* anatase hafnium(IV) oxide: SCAN computed direct gap Eg,dir 5.270 eV; vs measured: HfO2 (monoclinic, P21/c): smallest direct gap = 5.61 eV (powder, 300 K, diffuse reflectance)
* ordered W₀.₅Mo₀.₅O₂ in P-6m2, hexagonal, +2% biaxial strain in the (0001) plane, other dimensions held: LDA (VWN) (remark: doubtful: the gap is so narrow that the bands may be crossed or inverted) computed direct gap Eg,dir 1.156 eV
* ordered In₀.₂₅Ga₀.₅Al₀.₂₅P in Amm2, orthorhombic, -2% biaxial strain in the (100) plane: GW (G0W0@PBE) computed direct gap Eg,dir 1.796 eV
* ZrHf₂S₄Se₂, sheet, +3.2% uniaxial strain along a shortest lattice vector, other dimensions held: GGA-PBEsol computed direct gap Eg,dir 1.120 eV
* 3C-carborundum, +1.5% biaxial strain in the (110) plane: GW (G0W0@PBE) computed direct gap Eg,dir 5.340 eV; vs measured: unstrained SiC (3C, F-43m): smallest direct gap = 6.0 eV (298 K)
* ordered BaZr₀.₅Ti₀.₅O₃ in P4/mmm, tetragonal: HSE03 computed direct gap Eg,dir 3.474 eV
* ordered AlP₀.₅As₀.₅ in R3m, rhombohedral: HSE06 computed direct gap Eg,dir 3.013 eV
* CdHgTe2 in P3m1, +2% biaxial strain in the (0001) plane, other dimensions held: HSE06 computed direct gap Eg,dir 0.283 eV
* Ga2TeSe in P-6m2, at 2 GPa: optB86b-vdW computed direct gap Eg,dir 0.200 eV; vs measured: GaTe0.5Se0.5 (alloy, monoclinic, C2/m): band gap = 1.8 eV (nanostructure, photoluminescence)
* Al₃P₂As in P3m1, trigonal, -3.6% uniaxial strain along [0001]: HSE06@PBE computed direct gap Eg,dir 2.860 eV
* TlBr, sheet: revPBE computed direct gap Eg,dir 3.139 eV
* ordered Sc₀.₇₅Ga₀.₂₅N in R-3m, rhombohedral, on the lattice of Sc3InN4: HSEsol computed direct gap Eg,dir 2.704 eV
* ordered Y₃Sc₀.₅Al₀.₅N₄ in C2/m, monoclinic: r²SCAN computed direct gap Eg,dir 0.884 eV
* ordered WS₁.₅Se₀.₅ in Pmm2, orthorhombic: optB86b-vdW computed direct gap Eg,dir 1.245 eV
* AlGa₅N₆ in Cm, monoclinic, +1.6% biaxial strain in the (010) plane: GGA-PBEsol computed direct gap Eg,dir 1.783 eV
* CdZnO2 in R3m, +1% biaxial strain in the (0001) plane: PBEsol0 computed direct gap Eg,dir 1.937 eV
* MgCdZn2O4 in Cm, +2% biaxial strain in the (001) plane: HSE06@PBE computed direct gap Eg,dir 2.269 eV
* ordered Ba₀.₇₅Sr₀.₂₅O in Pm-3m, cubic, +1.5% uniaxial strain along [001]: HSE06@PBE computed direct gap Eg,dir 3.591 eV
* alpha-alane (aluminum trihydride), -2.4% biaxial strain in the (0001) plane: HSEsol computed direct gap Eg,dir 3.350 eV; vs measured: unstrained AlH3 (R-3c): optical gap = 3.72 eV (powder, UV-vis diffuse reflectance absorption edge)
* TiSnSr₂O₆ in Amm2, orthorhombic: LDA computed direct gap Eg,dir 2.800 eV
* Hg₃PO₄Br in P2₁3, cubic, on the lattice of Hg3PO4Cl: GGA-PBEsol computed direct gap Eg,dir 2.337 eV
* NaCl-type sodium iodide: HSE06@PBE computed direct gap Eg,dir 4.639 eV; vs measured: band gap = 5.9 eV (at an uncertain temperature)
* ordered In₀.₂₅Ga₀.₇₅P in R3m, rhombohedral: GW (G0W0@PBE) computed direct gap Eg,dir 1.682 eV
* SnHf2SiO8 in Imm2: HSE06@PBE computed direct gap Eg,dir 4.369 eV